cubic AlIrBe₄ (F4̄3m); r2SCAN; directionally averaged hole effective mass (harmonic mean): 0.268 m_0; median photon energy hν for optical transitions: 3.885 eV
monoclinic ZnSiSbAs (Pc), 2/2 superlattice; HSE06; E_form: -0.1 eV per atom
cubic ZnCo₂Fe (Fm3̄m); HSE06; calculated bandgap: 0.0 eV
NaAlTe2 (P-3m1); PBEsol; cell volume per atom: 27 Å³/atom
orthorhombic Cu₂GeSSe₂ (Cmc2₁); N12; absorption edge at α = 10 μm⁻¹: 1.065 eV; reflectivity at 589 nm: 33.18 %; index of refraction at 589 nm: 3.143; optical constant k at λ = 589 nm: 1.285; index of refraction at 193 nm: 2.244; optical constant k at λ = 193 nm: 1.653
cubic Laves phase LaAl2 (Fd-3m); SevenNet-0 (machine-learned potential); polycrystalline longitudinal sound velocity: 4.241 km/s; polycrystalline transverse sound velocity: 1.765 km/s; Debye temperature from elastic constants: 210.6 K [measured: Debye temperature = 352 K (calorimetric, low-temperature heat capacity)]
trigonal Ni₆PtPdCo₄ (P3m1), 1/1 superlattice; PBEsol+SOC; DOS within ~0.4 eV of EF: 1.286 states/eV per atom; largest on-site spin moment: 1.773 μB; highest atom-resolved orbital moment mL in absolute value: 0.086 μB
CrMoGe2O4 (R-3m), 1 + 1 superlattice; PET-OMat-S (machine-learned potential) (remark: doubtful: it relaxed to a cell whose proportions differ from the given one's by over 8%); cell volume per atom: 14 Å³/atom
YScN2 (P4/mmm), 1 + 1 superlattice; PET-OMat-S (machine-learned potential); E_form: -1.8 eV per atom
cubic CdAlFe₆ (Pm3̄), 1/1 superlattice; optPBE-vdW; E_form: 0.1 eV per atom
InSn (P4/mmm), 1 + 1 superlattice; PBEsol; theoretical density: 7.496 g/cc; nearest-neighbor distance averaged over all atoms: 3.230 Å; lattice parameter along the a axis: 3.651 Å; c-axis lattice parameter: 3.882 Å; mean interatomic distance between tin and its 10 nearest neighbouring atoms: 3.314 Å; mean interatomic distance between indium and its 10 nearest neighbouring atoms: 3.314 Å
Cu2InAlS2TeSe (P1), 1 + 1 superlattice; AM05; directionally averaged hole effective mass (harmonic mean): 0.349 m_0